Pb2ZnO2Cl2 in C2/m by r2SCAN+rVV10 => hole conductivity effective mass (directional harmonic mean) 1.067 m_0
K3NbSe2Te2 in Fmm2 by optB88-vdW => hole conductivity effective mass (directional harmonic mean) 0.731 m_0
La2FeAlO6 in C2/m, +3% biaxial strain in the (001) plane by GGA-PBEsol (remark: doubtful) => hole conductivity effective mass (directional harmonic mean) 1.730 m_0
Ag2AlInO4 in P2/m by GGA-PBEsol => hole conductivity effective mass (directional harmonic mean) 0.696 m_0, arithmetic mean of the Voigt and Reuss shear moduli 45.41 GPa, Young's modulus E in the Hill approximation 123.3 GPa, Poisson's ratio (Voigt–Reuss–Hill average) 0.357, isotropic aggregate VP 5.453 km/s
wolframite indium tantalate, uniaxial [100] strain of -3% by vdW-DF2 (remark: doubtful) => hole conductivity effective mass (directional harmonic mean) 2.272 m_0
alpha-tin monoselenide in Pnma, [100]–[010] shear strain: +3.6% by r2SCAN+rVV10 => hole conductivity effective mass (directional harmonic mean) 0.317 m_0, median energy of optical transitions 3.121 eV, strain energy 1.825 meV/atom, shear component of the stress tensor 0.594 GPa; vs measured: unstrained SnSe (orthorhombic, Pnma): hole mass = 0.15 m_e (density-of-states)
C2H6Cd in P21/c by rVV10 (remark: doubtful) => hole conductivity effective mass (directional harmonic mean) 1.744 m_0
C10H10Br4N2Pt in C2/m, [001]–[010] shear strain: +4.5% by rVV10 (remark: doubtful) => hole conductivity effective mass (directional harmonic mean) 2.825 m_0
C2H7N3O2 in P-1 by r2SCAN+D3(BJ) (remark: doubtful) => hole conductivity effective mass (directional harmonic mean) 3.468 m_0
chalcopyrite copper gallium telluride, uniaxial [100] strain of +3% by GLLB-SC => hole conductivity effective mass (directional harmonic mean) 0.150 m_0; vs measured: CuGaTe2 (I-42d): hole mass = 0.65 m_e (powder, doped, 300 K, density-of-states mass from measured Seebeck and Hall data)
C7H7ClN2O in P-1 by r2SCAN+D3(BJ) (remark: doubtful) => hole conductivity effective mass (directional harmonic mean) 4.714 m_0
C4H7BrINTe2 in Cc by r²SCAN => hole conductivity effective mass (directional harmonic mean) 2.167 m_0
C7H4Br2S in P21/m by DFT-LDA (remark: doubtful) => hole conductivity effective mass (directional harmonic mean) 3.712 m_0
YTaN2O in Pmc21, at 10 gigapascals by HSE (remark: doubtful) => hole conductivity effective mass (directional harmonic mean) 1.728 m_0
Be8CoIrAl2 in P-4m2, uniaxial [100] strain of +0.5% by LAK => hole conductivity effective mass (directional harmonic mean) 0.299 m_0
IrSbP in P21/c, ε_biax = +1.6% in the (001) plane, all other strains zero by TASK (remark: doubtful) => hole conductivity effective mass (directional harmonic mean) 0.298 m_0
AgAuAl2S4 in P2221 by TASK (remark: doubtful) => hole conductivity effective mass (directional harmonic mean) 1.335 m_0
Cd2Be3S3Se2 in Imm2 by r²SCAN (remark: doubtful) => hole conductivity effective mass (directional harmonic mean) 0.472 m_0
MgCdZn4Te6 in P3m1 by GGA-PBEsol => hole conductivity effective mass (directional harmonic mean) 0.264 m_0
Ti3SnO8 in P2, uniaxial [100] strain of +0.75% by r²SCAN => hole conductivity effective mass (directional harmonic mean) 2.155 m_0, strain energy 0.338 meV/atom, σ_uniaxial (tensile > 0) 1.492 GPa
BiMoN3 in Ama2, uniaxial [100] strain of +1% by r²SCAN => hole conductivity effective mass (directional harmonic mean) 0.462 m_0, strain energy 0.920 meV/atom, σ_uniaxial (tensile > 0) 1.938 GPa
Bi4SeSTe4 in C2/m, ordering with C2/m symmetry, 100% of pairs unlike by r2SCAN+D3(BJ) => hole conductivity effective mass (directional harmonic mean) 0.219 m_0, energy per atom referenced to the Pm atomic arrangement 0.133 meV/atom
ScInAl2O6 in P-3m1 by DFT-LDA => hole conductivity effective mass (directional harmonic mean) 1.583 m_0
Mg2Zn5S7 in R3m by r2SCAN+rVV10 => hole conductivity effective mass (directional harmonic mean) 0.595 m_0
SrPtO3 in P63/mmc by vdW-DF3-opt1 => hole conductivity effective mass (directional harmonic mean) 1.729 m_0
CH4N2S in P21/c, at 8 GPa by r2SCAN+D4 => hole conductivity effective mass (directional harmonic mean) 1.301 m_0
Pb2SeS in P-4m2 by HSEsol (remark: doubtful) => hole conductivity effective mass (directional harmonic mean) 0.535 m_0
BeZn3Se4 in P-43m, uniaxial [001] strain of -1.5% by MS-B86bl => hole conductivity effective mass (directional harmonic mean) 0.389 m_0, strain energy 1.405 meV/atom, σ_uniaxial (tensile > 0) -1.328 GPa
calcium nitride in P63/mmc by GGA-PBEsol => hole conductivity effective mass (directional harmonic mean) 1.615 m_0, median energy of optical transitions 4.204 eV
Na4BaAs2 in R-3m, +1% biaxial strain in the (10-10) plane by GGA-PBEsol => hole conductivity effective mass (directional harmonic mean) 0.234 m_0, strain energy 0.849 meV/atom, mean in-plane normal stress in the tension-positive convention 0.537 GPa
Cs3RbBr4 in Im-3m by GGA-PBEsol => hole conductivity effective mass (directional harmonic mean) 1.328 m_0, arithmetic mean of the Voigt and Reuss shear moduli 9.57 GPa, Young's modulus E in the Hill approximation 23.95 GPa, elastic stiffness coefficient c11 32.19 GPa, elastic stiffness coefficient c12 7.96 GPa
TCNE in P21/c, ε_biax = +1.6% in the (010) plane, all other strains zero by MVS (remark: doubtful) => hole conductivity effective mass (directional harmonic mean) 2.301 m_0